First-principles data

A sheet of InGeS3 (P-31m) (2 layers) was studied in r2SCAN+D3(BJ), where its energy of cleavage equals 0.3 J m-2.
The (100) surface of Ru2O5 (C2/m) (7.7 Å film) was studied in HSE06, where its theoretical band gap equals 0.0 eV.
tetragonal PtPb₂ (No. 140) was studied in AM05, where its electronic density of states near the Fermi level (within about 0.2 eV) equals 0.513 states/eV per atom.
Within optPBE-vdW, monoclinic In₂Te (0 0 1) (No. 12) (18.5 Å film) is found to have a theoretical band gap of 0.0 eV.
tavorite-type FeSO₄F (No. 15) was studied in r2SCAN+rVV10 (remark: not the ground state), where its largest single-site spin moment (m_max) equals 4.136 Bohr magnetons. Experimentally, it has an ordered moment of 4.32 μB (for Fe, at 2 K, by neutron diffraction).
A Pb-on-Ag substitution in tetragonal AgCuGa₄ (No. 123) (1 in 4) was studied in r2SCAN, where its a equals 4.111 Å, its c lattice constant equals 6.494 Å, its mean dopant-site bond length (CN = 8) equals 2.916 Å and its per-atom volume change ΔV/V0 equals 4.621 %.
Within HSE06, tetragonal MoCr₄ (1 0 1) (No. 87) (10.6 Å film) is found to have a theoretical band gap of 0.0 eV.
monoclinic BaSnNb₂O₈ (1 0 0) (No. 12) (9.0 Å film) was studied in HSE03 (remark: doubtful: it includes the strain energy of another functional's geometry), where its specific surface energy equals 1.7 J m-2.